DFT-PBE predicts that Ba2HfZrO6 (Fm-3m) (-3% biaxial strain in the (001) plane, other dimensions held) has a hole mass (harmonic mean over directions) of 1.120 m_e. PW91 gives MgNiO$_{2}$ (R$\bar{3}$m, No. 166) (remark: doubtful) a hole mass (harmonic mean over directions) of 4.472 m_e. DFT-PBE predicts that Na$_{2}$CO$_{3}$ (disodium carbonate) (C2/m, No. 12) ((001) in-plane biaxial strain of +1.5%, no out-of-plane cell relaxation) has a lowest optical phonon at the zone centre (negative if imaginary) of -83.61 cm⁻¹, a mean electronic relative permittivity of 2.309 and a long-wavelength refractive index (mean over directions) of 1.520. In the lab, unstrained Na2CO3 (C2/m) shows a refractive index of 1.535 (powder). PBE0 predicts that LiMnO$_{2}$ (lithium manganese dioxide) (P2/c, No. 13) (under 4 GPa pressure) has a largest spin moment on one atom of 3.686 μB. Experimentally, LiMnO2 (Pmmn) at ambient pressure has an ordered moment of 3.69 μB (for Mn, 11 K, neutron powder diffraction). DFT-PBEsol gives NiSi2 (Fm-3m) (-0.75% uniaxial strain along [110]) a density of states within about 0.2 eV of the Fermi level of 0.298 states/eV per atom, a mean Fermi velocity of 6.550 10⁵ m/s, an energy relative to the unstrained cell of 0.341 meV/atom and a uniaxial stress, positive in tension of -1.130 GPa. DFT-PBE predicts that TiSiC2 (P63mc) has a formation energy of -0.1 eV per atom. DFT-PBEsol predicts that Fe$_{5}$Pt$_{2}$Ni$_{3}$ (P4/mmm, No. 123) (biaxially strained by +1% in the (001) plane) has a strain normal to the (001) plane of -1.119 %. rev-vdW-DF2 predicts that ZrTiWSi$_{6}$ (P2, No. 3) (biaxially strained by -0.75% in the (001) plane) has a density of states within about 0.2 eV of the Fermi level of 0.248 states/eV per atom. HSE06@PBE predicts that ordered MgSn$_{0.5}$Si$_{0.5}$N$_{2}$ (I$\bar{4}$, No. 82) (biaxially strained by +3% in the (100) plane) has a computed band gap of 3.1 eV. DFT-PBE gives ordered Ge$_{1.5}$Si$_{1.5}$N$_{4}$ (R3, No. 146) (biaxially strained by +2.4% in the (10$\bar{1}$0) plane) a mean electron effective mass of 0.31 electron masses. PET-OMat-S (machine-learned potential) gives Ru$_{3}$PtRh$_{2}$ (P3m1, No. 156) (biaxially strained by -1% in the (0001) plane) an energy relative to the unstrained cell of 4.508 meV/atom and a mean in-plane stress, positive in tension of -5.209 GPa. TPSS gives AgAu2 (Immm) (-4.5% biaxial strain in the (001) plane) a density of states within about 0.2 eV of the Fermi level of 0.286 states/eV per atom. DFT-r2SCAN gives Cu$_{4}$In$_{3}$Sn (Pmm2, No. 25) (+1.2% [001] uniaxial strain) a density of states within about 0.2 eV of the Fermi level of 0.300 states/eV per atom and a uniaxial stress, positive in tension of 1.243 GPa. PBE+U gives RbMnP$_{3}$O$_{9}$ (R3, No. 146) a net magnetic moment of 0.0 μB per atom. DFT-PBE predicts that Mn$_{2}$CoNi (Pmmm, No. 47) (biaxially strained by +0.75% in the (100) plane) (remark: doubtful) has a spin polarisation near the Fermi level of -18.22 %. DFT-PBE predicts that LiSiNO (Pca21) (-2.4% uniaxial strain along [010]) has a hole mass (harmonic mean over directions) of 2.261 m_e, an energy relative to the unstrained cell of 2.867 meV/atom and a uniaxial stress, positive in tension of -3.834 GPa. DFT (LDA) gives Ag$_{2}$YInS$_{4}$ (I$\bar{4}$, No. 82) a mean electron effective mass of 0.26 electron masses. HSE06@PBE gives Li$_{3}$AgCl$_{3}$Br (I4mm, No. 107) (uniaxial [110] strain of +2%, laterally clamped) a computed smallest direct gap of 4.751 eV. DFT-PBEsol gives WVO4 (Cmmm) a lattice constant a of 6.627 Å, a lattice constant b of 6.789 Å, a lattice constant c of 2.773 Å, a density of 7.953 g/cm³, a mean distance to the nearest neighbour of 1.939 Å and a shortest distance from V to its first shell of neighbours of 1.940 Å. DFT-PBEsol predicts that Hf$_{3}$P$_{2}$S$_{3}$ (P$\bar{6}$2m, No. 189) (+3.6% [11$\bar{2}$0] uniaxial strain) has a volume of 19 Å³ per atom. PBEsol0 gives BaPbO3 (Imma) (started as Imma) a computed band gap of 1.3 eV. DFT-r2SCAN predicts that karelianite (vanadium trioxide) (remark: doubtful) has a density of states within about 0.2 eV of the Fermi level of 0.576 states/eV per atom and a spin polarisation near the Fermi level of 98.91 %. SevenNet-l3i5 (machine-learned potential) predicts that ordered Ge$_{0.5}$Sn$_{0.5}$S$_{0.5}$Se$_{0.5}$ (R3m, No. 160) has a formation energy of -0.3 eV per atom. DFT-PBEsol gives ZnBi (Pbca, No. 61) ((001) in-plane biaxial strain of +4.5%, no out-of-plane cell relaxation) a mean distance to the nearest neighbour of 2.744 Å, a shortest distance from Bi to its first shell of neighbours of 2.813 Å and a longest distance from Bi to its first shell of neighbours of 3.061 Å.